compound; symmetry; system; measured; functional; remark; result
O4SiSn; P2; -; -; BLYP; doubtful: it includes the strain energy of another functional's geometry; ΔEf -2.1 eV atom⁻¹
niobium stannide (Nb3Sn); Pm-3m; -; Nb3Sn (Pm-3n): volume = 18.64 Å³/atom (diffraction); WC; -; mean atomic volume 18 Å3/atom
B20 ruthenium monosilicide; -; -; -; DFT-r2SCAN; doubtful: the gap is so narrow that the bands may be inverted; conduction-band effective mass 1.06 m_e
Ga3AsSb2; I-4m2; +1.2% uniaxial strain along [001]; -; MACE-MPA-0+D3(BJ) (machine-learned potential); -; "E(ε) − E(0) 0.517 meV per atom; uniaxial stress (tension positive) 0.527 GPa"
SiC3; P-4m2; +1.5% biaxial strain in the (001) plane; -; GW (G₀W₀@PBE); -; calculated smallest valence-to-conduction band gap at the same k-point 2.673 eV
B2PSb; R3m; at a pressure of 8 GPa; -; DFT (LDA); -; lowest optical phonon frequency at Γ (imaginary shown as negative) 144.1 cm-1
In2Mg5; C2/m; biaxial ε∥ = +2%, (100) plane; -; PET-MAD-S 1.6 (machine-learned potential); doubtful; mean atomic volume 23 Å3/atom
Au7B2Eu3; P6_3/mmc; -; -; PBE+U; -; mean atomic volume 20 Å3/atom
CNNbTa; Cm; at a pressure of 6 GPa; -; PET-OMAD-S (machine-learned potential); -; mean atomic volume 11 Å3/atom
molybdenum(IV) selenide (MoSe2); -; 2D sheet, +3% in-plane biaxial strain; -; DFT-HSE06; -; calculated energy gap 0.0 eV
AlAuGaP3; P3m1; -; -; PET-OMat-S (machine-learned potential); -; bulk modulus K 79 GPa
S2ScTaTe2; P3m1; -; -; DFT (LDA); -; average DOS within approximately ±0.2 eV of the Fermi level 0.674 states/eV per atom
CaF4Mg; Cmmm; -; -; DFT-PBE; -; lowest optical phonon frequency at Γ (imaginary shown as negative) 68.37 cm-1
Ti2CoCu; P4/mmm; +6.75% shear strain between [100] and [001]; -; BLYP; -; calculated energy gap 0.0 eV
vacancy-ordered double perovskite cesium titanium(IV) chloride; -; at a pressure of 6 GPa; -; WC; -; conduction-band effective mass 1.56 m_e
MoS7TeW3; -; 2D sheet, +2.4% in-plane biaxial strain; -; GFN1-xTB (tight binding); -; conduction-band effective mass 0.46 m_e